## monoclinic CaMg2Fe2O5 (Cm)
PBE+U results
mean atomic volume: 10.9 Å³/atom

## tetragonal PdAuPb4 (I422), -2.4% biaxial strain in the (001) plane
EAM (force field) results
remark: doubtful: it relaxed to a cell whose proportions differ from the given one's by over 8%
mean atomic volume: 25.3 Å³/atom

## tetragonal YLuAl2O6 (I-42m), at 15 GPa
PBE+SOC results
mean atomic volume: 9.5 Å³/atom

## tetragonal tin dioxide (SnO2) (I4/m)
DFT (PBE) results
mean atomic volume: 15.8 Å³/atom
measured: SnO2 (P42/mnm): volume = 11.92 Å³/atom (diffraction)

## monoclinic In2ScAlN4 (Pm), +1% biaxial strain in the (100) plane
PET-OMAD-S (machine-learned potential) results
mean atomic volume: 14.0 Å³/atom

## hexagonal Y3Co13Si2 (P6/mmm)
DFT (PBE) results
mean atomic volume: 13.8 Å³/atom

## rhombohedral ScGaAl2O6 (R3), +3% biaxial strain in the (0001) plane
CHGNet 0.3.0 (machine-learned potential) results
mean atomic volume: 10.2 Å³/atom

## Au3In (Fm-3m)
r2SCAN meta-GGA results
mean atomic volume: 18.5 Å³/atom
measured: Au3In (Pmmn): volume = 17.98 Å³/atom (diffraction)

## orthorhombic BaSrZr2O6 (Imm2), at 4 GPa
PET-OMat-S (machine-learned potential) results
mean atomic volume: 14.3 Å³/atom

## monoclinic La4Y2O9 (C2/m), at 10 GPa
MACE-MPA-0 (machine-learned potential) results
mean atomic volume: 14.5 Å³/atom

## GaInAsSb (R3m), +1.5% uniaxial strain along [0001]
revTPSS results
mean atomic volume: 29.0 Å³/atom

## NaTlGeF6 (F-43m)
DFT (PBEsol) results
mean atomic volume: 15.8 Å³/atom